First-principles data

Experiment gives MnS2 (hauerite, Pa-3) a density of 3.4816 g/cm³ (X-ray). PBE+D3(BJ) predicts that MnS2 in P-1 has a lattice constant a of 6.035 Å, a lattice constant b of 6.069 Å, a lattice constant c of 6.144 Å, a density of 4.237 g/cm³, a mean distance to the nearest neighbour of 2.212 Å and a mean spacing of the layers of 5.759 Å. Experimentally, AlP (F-43m) has a = 5.451 Å (sphalerite, 298 K) and a density of 2.42 g/cm³. GGA-PBE predicts that cubic AlP has a lattice constant a of 5.505 Å, a density of 2.307 g/cm³, a mean distance to the nearest neighbour of 2.384 Å and a shortest distance between two atoms of 2.384 Å. rVV10 gives a Fe dopant on a Mo site (site 2 of 3) in ZrMo₃Te₈ in Pm (1 out of 6) a lattice constant a of 6.617 Å, a lattice constant b of 3.640 Å, a lattice constant c of 13.57 Å, a mean distance from the doped site to its 8 nearest neighbours of 2.828 Å and a change in volume per atom of -0.124 %. r²SCAN gives a Ti dopant on a Nb site in rhombohedral perovskite KNbO₃ (1 out of 7) a lattice constant a of 5.662 Å, a lattice constant c of 6.951 Å, a mean distance from the doped site to its 3 nearest neighbours of 1.884 Å and a change in volume per atom of -1.126 %. r²SCAN gives a Bi dopant on a Ta site (site 2 of 2) in TaWN₂ in Pmm2 (1 out of 6) a lattice constant a of 2.947 Å, a lattice constant b of 8.780 Å, a lattice constant c of 5.051 Å, a mean distance from the doped site to its 6 nearest neighbours of 2.456 Å and a change in volume per atom of 4.064 %. DFT-LDA predicts that ZnBi in Pbca has a lattice constant a of 6.316 Å, a lattice constant b of 7.833 Å, a lattice constant c of 8.195 Å, a density of 8.988 g/cm³, a mean distance to the nearest neighbour of 2.637 Å and a shortest distance between two atoms of 2.578 Å. GGA-PBEsol gives SnSi7 in Pmm2 a lattice constant a of 3.934 Å, a lattice constant b of 7.886 Å, a lattice constant c of 5.571 Å, a density of 3.030 g/cm³, a mean distance to the nearest neighbour of 2.380 Å and a mean distance from Sn to its 4 nearest neighbours of 2.550 Å. GGA-PBE predicts that GaAlAsSb in P3m1 has a lattice constant a of 4.231 Å, a lattice constant c of 6.962 Å, a density of 4.513 g/cm³, a mean distance to the nearest neighbour of 2.549 Å and a shortest distance between two atoms of 2.497 Å. GGA-PBEsol predicts that Ga3PAs2 in P3m1 has a lattice constant a of 3.948 Å, a lattice constant c of 9.671 Å, a density of 4.960 g/cm³, a mean distance to the nearest neighbour of 2.399 Å and a mean distance from Ga to its 4 nearest neighbours of 2.418 Å. r²SCAN gives CdHgTe2 in P-4m2 a lattice constant a of 4.648 Å and a lattice constant c of 6.560 Å. GGA-PBEsol gives HfTiNbN₃ in Imm2 a lattice constant a of 3.086 Å, a lattice constant b of 4.360 Å, a lattice constant c of 9.324 Å, a density of 9.564 g/cm³, a mean distance to the nearest neighbour of 2.157 Å and a shortest distance between two atoms of 2.119 Å. GGA-PBE predicts that Au substituting for Ag in Ag in Fm-3m (12.5% Au) has a lattice constant a of 4.146 Å, a mean distance from the doped site to its 12 nearest neighbours of 2.932 Å and a change in volume per atom of -0.138 %. PBE+D3(BJ) gives a Sc dopant on a W site (next to 6 Se) in W₂Mo₂S₃Se₅ in P3m1 (1 out of 6) a lattice constant a of 3.258 Å, a lattice constant c of 24.86 Å, a mean distance from the doped site to its 6 nearest neighbours of 2.596 Å and a change in volume per atom of 1.327 %. GGA-PBE predicts that an As dopant on a Te site (site 2 of 4) in ordered Cd₀.₇₅Hg₀.₂₅Te in R3m (6.25% As-doped) has a lattice constant a of 4.656 Å, a lattice constant c of 45.82 Å, a mean distance from the doped site to its 4 nearest neighbours of 2.631 Å and a change in volume per atom of -1.547 %. Experiment gives PtSn4 (Ccce) a = 6.418, b = 11.366, c = 6.384 Å (orthorhombic PtSn4, Ccce setting, diffraction refinement, on the paper's own axes). GGA-PBE gives PtSn4 in Ccce a lattice constant a of 6.538 Å, a lattice constant b of 11.59 Å and a lattice constant c of 6.532 Å. r²SCAN predicts that a B dopant on a C site (4-fold site) in WSiC₂ in R3m (1 out of 14) has a lattice constant a of 3.108 Å, a lattice constant c of 16.82 Å, a mean distance from the doped site to its 4 nearest neighbours of 2.078 Å and a change in volume per atom of 0.804 %. GGA-PBE predicts that a Zr dopant on a Ti site in B11 TiAu (1 out of 16) has a lattice constant a of 3.363 Å, a lattice constant c of 6.128 Å, a mean distance from the doped site to its 14 nearest neighbours of 3.045 Å and a change in volume per atom of 1.188 %. GGA-PBE gives LiCuPb in P6₃/mmc a lattice constant a of 4.661 Å, a lattice constant c of 5.997 Å, a density of 8.174 g/cm³, a mean distance to the nearest neighbour of 2.793 Å and a shortest distance between two atoms of 2.691 Å. GGA-PBE predicts that a Sb dopant on a Si site in β-Si₃N₄ (1 out of 12) has a lattice constant a of 7.763 Å, a lattice constant c of 2.986 Å, a mean distance from the doped site to its 4 nearest neighbours of 2.051 Å and a change in volume per atom of 4.599 %. PBE+D3(BJ) predicts that WMo3Se3Te5 in Pm has a lattice constant a of 6.085 Å, a lattice constant b of 3.392 Å and a lattice constant c of 13.18 Å. GGA-PBE predicts that InGaPSb in P3m1 has a lattice constant a of 4.273 Å, a lattice constant c of 7.168 Å, a density of 4.941 g/cm³, a mean distance to the nearest neighbour of 2.594 Å and a shortest distance between two atoms of 2.550 Å. GGA-PBEsol predicts that a Ga dopant on a Zn site in HgZnSSe in P3m1 (1 out of 9) has a lattice constant a of 4.046 Å, a lattice constant c of 6.792 Å, a mean distance from the doped site to its 4 nearest neighbours of 2.453 Å and a change in volume per atom of 1.209 %. PBE+D3(BJ) gives Hf₃ZrS₅Se₃ in Pm a lattice constant a of 6.323 Å, a lattice constant b of 3.656 Å and a lattice constant c of 11.76 Å. In the lab, TiO2 (tetragonal) shows a density of 4.26 g/cm³ (colourless tetragonal form). GGA-PBEsol gives TiO₂ in P3₂21 a lattice constant a of 5.714 Å, a lattice constant c of 6.279 Å, a density of 2.241 g/cm³, a mean distance to the nearest neighbour of 1.810 Å and a mean distance from Ti to its 4 nearest neighbours of 1.810 Å. r²SCAN gives a Ge dopant on a Sb site (site 2 of 2) in InAl₂GaAs₃Sb in P1 (25% Ge-doped) a lattice constant a of 7.208 Å, a lattice constant b of 8.241 Å, a lattice constant c of 8.331 Å, a mean distance from the doped site to its 4 nearest neighbours of 2.473 Å and a change in volume per atom of -1.403 %. GGA-PBEsol gives a P dopant on a S site (6-fold site) in AgAlS₂ in P3m1 (25% P-doped) a lattice constant a of 3.466 Å, a lattice constant c of 6.850 Å, a mean distance from the doped site to its 6 nearest neighbours of 2.563 Å and a change in volume per atom of -0.553 %. PBE+D3(BJ) predicts that ordered Hf₀.₅Zr₀.₅S₂ in P-3m1 has a lattice constant a of 3.622 Å and a lattice constant c of 11.45 Å. GGA-PBEsol predicts that BaTaSbO₆ in P312 has a lattice constant a of 5.370 Å, a lattice constant c of 5.672 Å, a density of 6.283 g/cm³, a mean distance to the nearest neighbour of 2.078 Å and a shortest distance between two atoms of 1.997 Å. r²SCAN predicts that a Ge dopant on an Al site (site 1 of 4) in Mo₃Al₈ in C2/m (1 out of 24) has a lattice constant a of 9.153 Å, a lattice constant b of 3.643 Å, a lattice constant c of 10.02 Å, a mean distance from the doped site to its 12 nearest neighbours of 2.772 Å and a change in volume per atom of -0.012 %. GGA-PBE predicts that NaGaSe₂ in I4/mcm has a lattice constant a of 7.691 Å, a lattice constant c of 6.454 Å, a density of 4.361 g/cm³, a mean distance to the nearest neighbour of 2.657 Å and a shortest distance between two atoms of 2.468 Å. GGA-PBE gives GeSnC2 in R3m a lattice constant a of 3.423 Å, a lattice constant c of 17.52 Å, a density of 6.035 g/cm³, a mean distance to the nearest neighbour of 1.842 Å and a shortest distance between two atoms of 1.547 Å. GGA-PBEsol gives Al substituting for Cd in CdP2 in I4122 (1 in 8) a lattice constant a of 7.583 Å, a lattice constant c of 4.478 Å, a mean distance from the doped site to its 4 nearest neighbours of 2.475 Å and a change in volume per atom of -1.365 %.